DFT results

## TmPtIn in P-62m
r²SCAN results
density: 12.65 g/cm³
energy relative to competing phases: -71 meV atom⁻¹
electronic density of states at the Fermi level N(EF): 0.72 per eV per atom

## VCa3N3 in Cmcm
HSE results
calculated E_gap: 1.89 eV

## Ni6Ti4Si5 in I4/mmm
the learned potential PET-OMATPES, at its own relaxed structure and not DFT's results
volume V after geometry optimisation with a machine-learned force field: 12.60 Å³/atom
ML-potential energy of formation for structures optimised with the same potential: -0.675 eV per atom
MLIP energy above competing phases (MLIP-relaxed structures): 115 meV atom⁻¹

## Ba3Hg2Cd6Zn4 in I4/mmm
r²SCAN results
cell volume per atom: 26.0 Å³/atom

## La2OS2 in P21/c
an optimally tuned hybrid (PBE-based, with a spin-orbit correction) results
calculated direct–fundamental bandgap difference (optimally tuned hybrid functional): 0.10 eV

## CrRbCl4 in P4/mmm
r²SCAN+U results
density: 2.68 g/cm³
energy relative to competing phases: 174 meV atom⁻¹

## HgHfSe2 in P-3m1
r²SCAN+rVV10 results
K0: 29 GPa

## Cu3TaTe4 in P-43m
r²SCAN results
formation energy from the elements: -0.33 eV per atom

## KInSn2 in I-42d
r²SCAN results
formation energy from the elements: -0.26 eV per atom

## potassium ferrite in Pna21
r²SCAN+U results
FM stabilisation energy against the most favourable competing order: -315 meV per magnetic atom

## Hf3BN in P21/m
GGA-PBEsol results
magnetic moment: 0.00 Bohr magnetons per atom

## N-phase sodium niobate
HSE results
calculated min. direct gap: 4.29 eV
measured: NaNbO3 (Pbcm): smallest direct gap 4.45 eV (295 K, spectroscopic ellipsometry)

## V2O5 in I41
r²SCAN results
density: 1.80 g/cm³
cohesive energy Ec: 5.77 eV per atom
measured: V2O5 (Pmmn): density 3.352 g/cm³ (295.8 K), cohesive energy 5.56 eV per atom

## NiCa2H6 in Fm-3m
r²SCAN results
cell volume per atom: 9.5 Å³/atom

## BeOs2Mg4 in I4/mmm
r²SCAN+rVV10 results
density: 6.25 g/cm³
cohesive energy Ec: 3.69 eV per atom
electronic density of states at the Fermi level N(EF): 0.537 per eV per atom

## BeOs2V4Si in C2
r²SCAN results
formation energy from the elements: -0.45 eV per atom